## Nb7Ir6B7 (P-6, no. 174)
PBE results
volume: 12.5 Å³ per atom

## KCu2ClF5 (Cc, no. 9)
r²SCAN results
volume: 16.0 Å³ per atom

## Ta2ReNi2 (I4/mmm)
PBE results
volume: 14.5 Å³ per atom

## TlSbTe2 (thallium antimony ditelluride) (R-3m, no. 166)
PBE results
volume: 34.8 Å³ per atom
experiment: volume 32.93 Å³/atom (diffraction)

## CaGe (Cmcm, no. 63)
r²SCAN results
volume: 24.6 Å³ per atom

## SeS2 (selenium disulphide) (C2, no. 5)
HSE06+D3 results
volume: 24.5 Å³ per atom

## Cs2AgBiF11 (P1, no. 1)
r²SCAN+rVV10 results
volume: 18.4 Å³ per atom

## BaCrHO2 (Ama2, no. 40)
r²SCAN results
volume: 12.8 Å³ per atom